1. LiPO3 (Cc): r2SCAN+rVV10 mean atomic volume 13.5 Å^3/atom [measured: LiPO3 (P21/c): volume = 11.91 Å³/atom (diffraction)]
2. distorted infinite-layer CaFeO2: DFT (r2SCAN) conduction-band density of states effective mass 0.46 m_e, smallest principal value of the conduction-band effective mass tensor 0.22 m_e, effective electron mass m_n* in the direction of largest mass 0.70 m_e, energy separation to the next conduction band at the CBM 0.77 eV, hole density-of-states effective mass 12.10 m_e, minimum eigenvalue of the hole effective-mass tensor 1.32 m_e
3. Ti3Mo (Cmcm): DFT (r2SCAN) (remark: the magnetic order is undecided) net magnetization 0.00 μB/atom
4. NaSH·H2O (Cc): DFT (r2SCAN) high-frequency relative permittivity 2.42, min ω_opt(Γ) 74 cm⁻¹, highest zone-centre vibrational frequency including the LO shift 3363 cm⁻¹, average frequency ω_avg of the polar lattice vibrations 123 cm⁻¹
5. MgCuAs (P4/nmm): DFT (r2SCAN) density ρ 5.50 g cm⁻³, signed distance to the hull of all other phases (positive above) 22 meV/atom, energy of cohesion 3.25 eV atom⁻¹
6. Sr3WN4 (P-42_1c): r2SCAN with independent particles and HSE06's gap, at long wavelengths Δn(ω→0) in the IPA 0.048, independent-particle refractive index in the long-wavelength limit 2.32
7. Pb2SnCl6 (P2_12_12_1): r2SCAN+rVV10 density ρ 5.34 g cm⁻³, energy of cohesion 3.33 eV atom⁻¹
8. Na3AsSe4 (I-43m): HSE06 with spin-orbit coupling calculated band gap 1.38 eV